Computed values

triclinic (As$_{4}$S$_{5}$)(S$_{8}$)$_{3}$ (P1) by r²SCAN+rVV10 → volume 27.7 Å³ per atom
tetragonal YCr$_{4}$Ga$_{8}$ (I4/mmm) by r²SCAN → volume 16.2 Å³ per atom
tetragonal Cd$_{3}$TeSe$_{2}$ (I$\bar{4}$m2) by r²SCAN+rVV10 → volume 30.4 Å³ per atom
hexagonal Na$_{4}$Pt$_{3}$Bi$_{2}$ (P$\bar{6}$2m) by r²SCAN → volume 22.7 Å³ per atom
cubic AlN (Fm$\bar{3}$m) by r²SCAN+rVV10 → volume 8.2 Å³ per atom [lab value: AlN (P63mc): volume = 10.43 Å³/atom (diffraction)]
monoclinic BiScO$_{4}$ (P2/c) by r²SCAN → volume 12.6 Å³ per atom
tetragonal YPt$_{4}$Au$_{4}$ (I4/mmm) by r²SCAN → volume 17.2 Å³ per atom
NiPt (Pm) by r²SCAN → volume 13.3 Å³ per atom